DFT-PBEsol gives tetragonal NdTiGe [P4/nmm, tetragonal] (remark: 4f moments left out; the magnetic order is undecided) a largest atomic moment of 0.23 μB, a magnetisation of 0.02 T, a size of the spin polarisation at Fermi level of 7 % and a lead of parallel spins over the best other order of 4 meV per magnetic atom. As measured, it has an ordered moment of 2.48 μB (for Nd, at 2 K, by neutron diffraction, on a powder). hybrid DFT (HSE06) predicts that triclinic CaCrP₂O₇ [P1̄, triclinic] has a formation energy of -2.59 eV/atom. hybrid DFT (HSE06) gives tetragonal Ba₂OTe [P4/nmm, tetragonal] a calculated band gap of 2.61 eV. In experiments on Ba2OTe (P4/nmm), the optical gap is 3.0 eV (approximate value). r2SCAN+U predicts that Ba8Mn8O23 [Amm2] has a formation energy of -2.55 eV/atom. r2SCAN+U+rVV10 gives rhombohedral Cs₆Na₂MnW₆O₂₄·12H₂O [R3̄m, rhombohedral] a density of 4.44 g/cm³ and an energy above competing phases of 7 meV/atom. DFT (r2SCAN) gives tetragonal YMnSi [P4/nmm, tetragonal] a largest atomic moment of 3.59 μB, a magnetisation of 0.00 T, a size of the spin polarisation at Fermi level of 0.00 % and a lead of parallel spins over the best other order of -164 meV per magnetic atom. DFT (r2SCAN) predicts that triclinic BaSrEuBiO₆ [P1̄, triclinic] has a bulk modulus of 122 GPa. diffusion Monte Carlo on cohesion (with LDA's fixed nodes, against r2SCAN) predicts that barite-type CsClO₄ has a correction by diffusion Monte Carlo to the cohesive energy of -0.18 eV per atom.